Computed values

Formula	Space group	System	Method	Remark	Result	observed
In3GaAl2N6	P3m1	-2.4% biaxial strain in the (11-20) plane	PET-OMat-S (machine-learned potential)	-	total energy per atom referenced to zero strain 14.09 meV per atom; mean biaxial stress (tension positive) -6.931 GPa	-
AgNiCrF6	C2/c	-	r2SCAN	-	calculated gap between occupied and unoccupied bands at the sampled k-points (may overestimate the band gap, reported as 0 below 0.1 eV) 1.91 eV	-
GaAlO3	R-3	-	PBEsol	-	calculated band gap E_g 4.11 eV	GaAlO3 (alloy, R-3c): band gap 6.45 eV (film, XPS energy-loss onset)
ordered In0.5Al0.5N	P3m1	-4.5% [0001] uniaxial strain	PBE0@PBE	-	calculated band gap E_g 3.00 eV	In0.5Al0.5N (alloy, wurtzite, P63mc): optical gap 2.56 eV (film, sputtered on sapphire, degenerate n-type 10^20-10^21 cm-3, Burstein-Moss shifted)
In3AlGa2Se6	-	atomically thin sheet, isotropic in-plane strain of +2.4%	HSE06@PBE	doubtful	ionization potential 6.42 eV	-
GaBAsSb	R3m	-	PBE+D3	-	transverse acoustic velocity v_T in polycrystalline form 3.225 km/s; Debye temperature derived from elastic moduli 384.7 K	-
ZrNiSi2	P4/mmm	-	PBE	-	volume per atom 14.6 Å^3/atom	-
InGaAlAs3	Imm2	-	PBEsol	-	CBM effective mass 0.04 m_0	-
CoNiPI	P3m1	constrained to the CoNiPBr lattice	revPBE	-	total magnetic moment per atom 0.46 μB per atom	-
LiTaO3	R-3c	-2.25% uniaxial strain along [1-100], other dimensions held	PBEsol	-	mean nearest-neighbour distance 1.931 Å; minimum distance from O to its nearest neighbors 1.920 Å; longest O bond length in the first coordination shell 1.980 Å	-
tetragonal zircon BiVO4	I41/amd	-	HSE06	-	calculated band gap E_g 3.67 eV	-
HfTiV2O8	C222	-1.5% biaxial strain in the (010) plane, other dimensions held	PBEsol	-	mean nearest-neighbour distance 1.889 Å; minimum distance from Hf to its nearest neighbors 1.989 Å; longest Hf bond length in the first coordination shell 2.110 Å	-
TaTeF2	P4/mmm	-	WC	-	mean density of states in a window of roughly ±0.2 eV centred on E_F 0.500 states/eV per atom; mean carrier speed at the Fermi energy 5.189 10⁵ m/s	-
Bi2S3	-	atomically thin sheet	HSE06@PBE	-	electron affinity 5.13 eV	-
CuTaS3	Pnma	-	r2SCAN	-	lattice constant a 9.552 Å; unit cell dimension b 3.513 Å; length of lattice vector c 11.89 Å; calculated density 5.673 g/cc; mean nearest-neighbour distance 2.277 Å; minimum distance from S to its nearest neighbors 2.271 Å	a = 9.49, b = 3.53, c = 11.82 Å (diffraction, on the paper's own axes)
TaMo2N3	P-3m1	-1.5% (10-10) biaxial strain	PBEsol	-	length of lattice vector c 16.84 Å; calculated density 11.61 g/cc; mean nearest-neighbour distance 2.157 Å; minimum distance from Ta to its nearest neighbors 2.176 Å; longest Ta bond length in the first coordination shell 2.183 Å; strain along the (10-10) plane normal 1.320 %	-
B1 LiH	-	-	PET-MAD-S 1.6 (machine-learned potential)	-	aggregate compressional wave velocity V_P 10.62 km/s; transverse acoustic velocity v_T in polycrystalline form 7.144 km/s; Debye temperature derived from elastic moduli 1161 K	longitudinal speed of sound 10.15 km/s (polycrystal, 298 K, 7Li isotope, Voigt average of single-crystal constants, ultrasound), transverse speed of sound 6.75 km/s (polycrystal, 298 K, 7Li isotope, ultrasound), Debye temperature 953 K (0 to 300 K, calorimetric, 7LiH, average over temperature range)
barium monoferrite (BaFe2S4)	-	-	r2SCAN	-	total magnetic moment per atom 0.00 μB per atom	-
W2MoS4Se2	-	atomically thin sheet, isotropic in-plane strain of +3%	LDA	doubtful	ionization potential 5.98 eV	-
PtTe	R-3m	-	r2SCAN	-	mean density of states in a window of roughly ±0.2 eV centred on E_F 0.461 states/eV per atom; mean carrier speed at the Fermi energy 8.075 10⁵ m/s	-
CdHgPCl	Pmm2	-2.4% (010) biaxial strain	PBE	doubtful	direction-averaged hole mass m_h (harmonic mean) 0.478 m_0	-
Cu3TeS3Cl	R3m	-1.6% biaxial strain in the (10-10) plane	PW91	doubtful	direction-averaged hole mass m_h (harmonic mean) 0.771 m_0	-
Ti4C3N	Pm-3m	-	r2SCAN	without LO-TO splitting	top zone-centre optical mode 614 cm^-1	-
HfTa2WC4	R3m	-2% biaxial strain in the (0001) plane	MACE-MPA-0 (machine-learned potential)	-	volume per atom 11.0 Å^3/atom	-